{"formula": "MoLi3O3F3", "sg": "R3", "case": "at 6 GPa", "xc": "r2SCAN+D3(BJ)-ATM", "V/N [Å^3/atom]": 9.3}
{"formula": "Sr3BrCl5", "sg": "Amm2", "xc": "optB88-vdW", "CBM effective mass [mₑ]": 0.50}
{"formula": "Cr3Si-type PtTi3", "case": "+1.5% shear strain between [001] and [110]", "xc": "LDA", "DOS within ~0.2 eV of EF [states/eV per atom]": 1.275}
{"formula": "Au2Mo3Ti3", "sg": "R32", "xc": "PET-MAD-S 1.6 (machine-learned potential)", "heat of formation [eV per atom]": -0.18}
{"formula": "InCuSiS4", "sg": "I-4", "case": "on the lattice of CuInSiSe4", "xc": "r²SCAN", "calculated energy gap [eV]": 1.21}
{"formula": "YBa3", "sg": "Cmmm", "xc": "LDA", "heat of formation [eV per atom]": 0.15}
{"formula": "half-Heusler SnPdZr", "xc": "MS1", "V/N [Å^3/atom]": 21.2, "measured": "volume = 21.05 Å³/atom (diffraction)"}
{"formula": "Ca2AuAs", "sg": "R3m", "xc": "r²SCAN", "D_calc [g/cc]": 5.173, "average nearest-neighbor distance [angstrom]": 2.970, "a-axis length [angstrom]": 4.306, "length of lattice vector c [angstrom]": 21.11, "mean Ca-site bond distance (CN = 6) [angstrom]": 3.054}
{"formula": "ZnCuIr2", "sg": "P4mm", "case": "-0.75% uniaxial strain along [100]", "xc": "LDA", "calculated energy gap [eV]": 0.00}
{"formula": "Pb2TeBrCl", "sg": "C2/m", "xc": "rVV10", "bulk elastic modulus [GPa]": 24}
{"formula": "NiCr4AgSe8", "sg": "F-43m", "xc": "PET-OMat-S (machine-learned potential)", "remark": "without LO-TO splitting", "highest-frequency Γ mode without LO–TO splitting [cm⁻¹]": 270}
{"formula": "Ti3Ir2CoAl3", "sg": "P-62m", "xc": "HISS", "DOS within ~0.2 eV of EF [states/eV per atom]": 0.336, "spin polarisation near the Fermi level [%]": 34.35, "maximum atom-resolved spin moment [μB]": 1.205}
{"formula": "SnMg3O", "sg": "Pm-3m", "xc": "HSE06", "heat of formation [eV per atom]": -1.07}
{"formula": "PdSi", "sg": "Pm-3m", "xc": "TM", "V/N [Å^3/atom]": 13.8, "measured": "PdSi (Pnma): volume = 14.51 Å³/atom (diffraction)"}
{"formula": "InZnTiHf", "sg": "P4mm", "case": "+1.2% biaxial strain in the (001) plane", "xc": "PBEsol", "V/N [Å^3/atom]": 18.0}
{"formula": "B2NP", "sg": "P3m1", "xc": "GFN1-xTB (tight binding)", "V/N [Å^3/atom]": 9.0}
{"formula": "α-TeO2", "sg": "P41212", "case": "-1.2% uniaxial strain along [100]", "xc": "HSE06", "calculated minimum direct energy gap [eV]": 4.226, "measured": "unstrained TeO2 (alpha-TeO2 (paratellurite), P41212): smallest direct gap = 3.79 eV (powder, diffuse reflectance spectroscopy)"}
{"formula": "ZnPdPtHf", "sg": "I-4m2", "xc": "r2SCAN+rVV10", "heat of formation [eV per atom]": -0.86}
{"formula": "SnTe2", "sg": "I4/mmm", "xc": "MACE-MPA-0 (machine-learned potential)", "remark": "doubtful: it includes the strain energy of another functional's geometry", "heat of formation [eV per atom]": -0.15}
{"formula": "GaAu2Zr", "sg": "I4/mmm", "xc": "r2SCAN+SOC", "heat of formation [eV per atom]": -0.49}
{"formula": "Ti2MoSb", "sg": "P4/mmm", "xc": "r²SCAN", "heat of formation [eV per atom]": -0.37}
{"formula": "trigonal silver fulminate (AgNCO)", "sg": "R-3", "xc": "r2SCAN+D3(BJ)-ATM", "calculated energy gap [eV]": 3.33}
{"formula": "D03 Fe3Si", "xc": "PET-OMat-S (machine-learned potential)", "softest optical mode frequency at q = 0 (negative if unstable) [cm⁻¹]": 250.5}
{"formula": "La2MgBaO5", "sg": "Immm", "xc": "PBEsol", "V/N [Å^3/atom]": 15.2}
{"formula": "AuPdRhZr", "sg": "Pmmm", "case": "-0.8% uniaxial strain along [010]", "xc": "PBEsol", "V/N [Å^3/atom]": 15.9}
{"formula": "CaSrO2", "sg": "P4/mmm", "xc": "evGW@r2SCAN", "calculated energy gap [eV]": 6.36}
{"formula": "Ca2SrBaO2Te2", "sg": "P3m1", "case": "+2.4% biaxial strain in the (0001) plane", "xc": "r2SCAN+D4", "softest optical mode frequency at q = 0 (negative if unstable) [cm⁻¹]": 49.20, "relative permittivity εr (electronic contribution, averaged over directions)": 4.211, "directionally averaged long-wavelength refractive index": 2.052, "birefringence Δn (ne − no)": -0.019}
{"formula": "ScCsSeTe", "sg": "R3m", "xc": "MACE-MPA-0 (machine-learned potential)", "G_VRH [GPa]": 20.96, "E_Hill [GPa]": 51.86, "elastic stiffness constant C11 [GPa]": 60.55, "elastic stiffness constant C12 [GPa]": 17.70, "elastic stiffness constant C13 [GPa]": 18.12, "elastic stiffness constant C33 [GPa]": 67.47}
{"formula": "Rh2NbW5", "sg": "P-4m2", "xc": "HSE06", "DOS within ~0.2 eV of EF [states/eV per atom]": 0.816}
{"formula": "CuLiLa2Si2", "sg": "P-6m2", "xc": "PBEsol", "bulk elastic modulus [GPa]": 73}
{"formula": "Ga3InAsSb3", "sg": "Cm", "case": "at 3 GPa", "xc": "HISS+SOC", "V/N [Å^3/atom]": 22.0}
{"formula": "Ga2InP3", "sg": "I-4m2", "xc": "HSEsol", "calculated energy gap [eV]": 1.99}